Computed values

ZrCu$_{2}$Ni$_{2}$Ga [Imm2, No. 44], +1% (001) biaxial strain by r²SCAN -> calculated energy gap 0.00 eV
GaBNSb [P3m1, No. 156], +1.2% (0001) biaxial strain by GGA-PBEsol -> calculated energy gap 0.00 eV
ordered Ge$_{0.5}$Si$_{0.5}$O$_{2}$ [Cmmm, No. 65], -0.8% (010) biaxial strain by LDA (VWN) -> calculated energy gap 3.33 eV
Ti2AsS2 [C2/m] by rVV10 -> calculated energy gap 0.00 eV
LiTaOsGe [F-43m] by mBEEF -> calculated energy gap 0.56 eV
Be2SSe [P-4m2] by HSE -> calculated energy gap 3.44 eV
NaAg2Cl3 [I4/mmm] by r²SCAN -> calculated energy gap 1.95 eV
Ta$_{2}$O$_{5}$ [Cmmm, No. 65], +4.5% shear deformation between [001] and [100] by HSE -> calculated energy gap 3.66 eV [expt.: unstrained Ta2O5 (phase not stated): band gap 4.0 eV]
RbZnSb [P$\bar{6}$m2, No. 187] by HSE -> calculated energy gap 1.11 eV
Ba$_{4}$Po$_{3}$S [Pm$\bar{3}$m, No. 221] by DD-r2SCANH -> calculated energy gap 2.81 eV
CaB$_{2}$SiO$_{6}$ [R$\bar{3}$, No. 148] by r2SCAN50 -> calculated energy gap 11.58 eV
ordered BaTeSe$_{0.5}$S$_{0.5}$ [P1, No. 1] by evGW0@r2SCAN -> calculated energy gap 1.98 eV
antiperovskite Sr3NSb [Pm-3m] by HSE -> calculated energy gap 0.92 eV [expt.: optical gap 1.15 eV (at an unstated temperature, by diffuse reflectance, on a powder)]
Cu$_{4}$TiTe$_{4}$ [I$\bar{4}$2m, No. 121], +0.75% [110] uniaxial strain by DFT-LDA -> calculated energy gap 0.90 eV
Zn$_{2}$SnPbSb$_{4}$ [I$\bar{4}$, No. 82], at 3 GPa by optB86b-vdW -> calculated energy gap 0.00 eV
RbCaH$_{3}$ [Pm$\bar{3}$m, No. 221] by QSGW -> calculated energy gap 6.98 eV